Calculated properties

crystal; space group; case; measured; functional; remark; result
orthorhombic lithium tetrafluoronickelate(II); Imma; -; -; r2SCAN+U; -; theoretical smallest valence-to-conduction band separation at the same k-point 5.33 eV
triclinic Zr3Y4O12; P1; temperature: 300; -; r²SCAN; -; "r2SCAN phonon thermal conductivity κph in the direction of best heat conduction at 300 K 3.68 W/m-K; isotropic average of the lattice thermal conductivity tensor at 300 K without isotopic disorder (phonon Boltzmann equation, r2SCAN meta-GGA) 3.21 W/m-K; τ_4ph⁻¹/τ_tot⁻¹ for heat-carrying modes (r2SCAN-BTE, T = 300 K) 11.3 %; Λ at κ_cum/κL = 0.5 (r2SCAN phonon BTE, 300 K) 30.7 nm; κ_lat along the a axis at 300 K from the phonon Boltzmann equation in r2SCAN 2.98 W/m-K; component of the lattice thermal conductivity tensor along b at 300 K (DFT-r2SCAN, BTE) 3.48 W/m-K"
monoclinic Pt2OsSc8; C2/m; -; -; r²SCAN; -; magnetic moment per atom 0.0 μB per atom
Bi2Ge3O9; P63/m; -; -; derived from AMSET without the carriers' screening of phonons (r2SCAN's bands fitted to HSE06's, with spin-orbit coupling), and from the phonons' Boltzmann equation (r2SCAN); -; p-type zT_max at 600 K with κ_lat extrapolated from 300 K 0.136
tetragonal MoLa2O6 (116) surface; I41/acd; -; -; r²SCAN; -; surface energy γ 0.6 J m-2
cubic MgDy2S4; Fd-3m; -; -; r²SCAN; -; incompressibility 68 GPa
hexagonal Ti2Ge; P-62m; -; -; r2SCAN, from the Fermi surface; -; average plasma frequency ωp 2.62 eV
hexagonal InCo4As3; P-6m2; -; -; r2SCAN+rVV10; -; volume 14 Å3/atom
orthorhombic Nb2Ba5O10; Cmc21; -; -; r2SCANh; -; "theoretical smallest valence-to-conduction band separation at the same k-point 4.06 eV; theoretical electronic band gap Eg with SOC included 4.01 eV; theoretical density 5.91 g/cm^3; energy relative to competing phases 17 meV atom⁻¹"
rhombohedral Hf8C3N2; R-3m; -; -; r2SCAN, from the optical spectrum; -; intraband plasma energy ħω_p 3.04 eV
cubic ordered Mg0.75Zn0.25Se; P-43m; -; -; r2SCAN+rVV10; -; volume 25 Å3/atom
tetragonal SnZnLi2Te4 (101) surface; I-42m; -; -; r²SCAN; -; VBM depth below vacuum 5.5 eV
orthorhombic Sc2GeAs; Cmcm; -; -; r²SCAN; -; "ρ(300 K) for 8 nm × 8 nm wire (r2SCAN, SOC-corrected where applicable) 38.0 μΩ cm; Drude relaxation time at 300 K (r2SCAN, with any spin-orbit correction) 16.7 fs; r2SCAN Ziman electron-phonon resistivity at 77 K, SOC-corrected where applicable 4.60 μΩ cm; ħω_p (r2SCAN, incl. any SOC correction) 2.92 eV; phonon-limited TCR at 300 K (r2SCAN, including any SOC correction) 0.373 % per K; ratio of worst-direction to best-direction resistivity in r2SCAN, after any SOC correction 2.37"
PdSe2; C2/c; -; -; r²SCAN; -; "G-modulus 31 GPa; modulus of elasticity in tension 79 GPa"
orthorhombic Sc3As2S; Immm; -; -; r²SCAN; -; "theoretical density 4.47 g/cm^3; energy relative to competing phases -6 meV atom⁻¹; DOS at EF 0.28 per eV per atom"
monoclinic Zn2CdMgO4; Pc; -; -; HSE06; -; magnetic moment per atom 0.0 μB per atom
tetragonal Ta2ZrN; P4/nmm; -; -; r²SCAN; -; "width of the spectral range with hyperbolic behavior 0.00 eV; chroma C* 4; L* colour parameter 78; redness (a*) 2; color coordinate b* 3; minimum plasma frequency over polarization directions 3.85 eV"
tetragonal Cu2PdSc2; I4/mmm; -; -; r²SCAN; -; phonon-limited resistivity at 300 K along the most conductive direction (r2SCAN) 11.37 μΩ cm
Ba5Ag2; C2/c; -; -; r²SCAN; the magnetic order is undecided; "site magnetic moment (max.) 0.06 μ_B; μ0M 0.02 T; abs(P(EF)) 11 %"
orthorhombic Sn3RbAs3; Pnma; -; -; r2SCAN+rVV10; -; enthalpy of formation -0.3 eV/atom
hexagonal Zn4NiPr; P-6m2; -; -; anisotropic Eliashberg theory in r2SCAN; -; superconducting transition temperature from anisotropic Eliashberg theory in r2SCAN, including any correction for spin-orbit coupling 1.5 K
Mg2HgSe3; Cc; -; -; r2SCAN+rVV10; -; volume 27 Å3/atom
cubic In2Ti3N; P4132; -; -; r²SCAN; -; "ρ(300 K) for 8 nm × 8 nm wire (r2SCAN, SOC-corrected where applicable) 118.6 μΩ cm; Drude relaxation time at 300 K (r2SCAN, with any spin-orbit correction) 11.8 fs; phonon-limited electrical resistivity at 77 K from the Ziman formula 9.16 μΩ cm; ħω_p (r2SCAN, incl. any SOC correction) 2.26 eV; phonon-limited TCR at 300 K (r2SCAN, including any SOC correction) 0.394 % per K; ratio of worst-direction to best-direction resistivity in r2SCAN, after any SOC correction 1.00"
orthorhombic Ta2ZrB4; Immm; compare: mixture; -; PBEsol against the same mixture relaxed again; -; E(compound) − E(competing-phase mixture) in PBEsol 21 meV atom⁻¹
tetragonal Ni5CaSi2; I4/mmm; spin-orbit: if heavy; -; phonons alone in r2SCAN, at 300 K; -; "phonon contribution to the electrical resistivity at 300 K 11.83 μΩ cm; conduction-electron mean free path at 300 K calculated with r2SCAN plus any correction for spin-orbit interaction 14.7 nm"
monoclinic Ca5Si2N6; C2/m; -; -; r²SCAN; -; ion-clamped dielectric constant (r²SCAN) 4.73
monoclinic Tl2Tc3S2; C2/m; -; -; r2SCAN+rVV10; the magnetic order is undecided; magnetic moment per atom 0.3 μB per atom
Y3CSe2; P-3m1; -; -; r²SCAN; -; "spectral width of the transparent region above the lowest plasmon frequency 0.19 eV; width of the spectral range with hyperbolic behavior 0.00 eV; chroma C* 3; L* colour parameter 59; redness (a*) -3; color coordinate b* 0.0"
tetragonal Zn3Co; I4/mmm; -; -; r²SCAN; -; magnetic moment per atom 0.3 μB per atom
chalcopyrite cadmium silicon arsenide; -; -; -; Meep, on r2SCAN with the gap of HSE06; -; efficiency of one zone of a flat lens at a wavelength of 365 nm 11.4 %
trigonal ordered Mg0.5Zn0.5O; P3m1; -; Mg0.5Zn0.5O (alloy, P63mc): band gap 4.5 eV (film); B3LYP; -; "theoretical smallest valence-to-conduction band separation at the same k-point 3.85 eV; theoretical density 4.17 g/cm^3; energy relative to competing phases 13 meV atom⁻¹"
tetragonal ordered Mg0.2Cd0.8Te; I-4m2; -; -; r²SCAN; -; "electron-phonon coupling strength calculated with r2SCAN at a hole concentration of 0.05 per atom 0.178; logarithmic average phonon frequency ω_log at 0.05 holes per atom in r2SCAN 6.5 meV; superconducting critical temperature Tc at a hole doping of 0.05 per atom (anisotropic theory, r2SCAN) 0.0 K; superconducting critical temperature Tc at a hole concentration of 0.05 per atom in r2SCAN 0.0 K"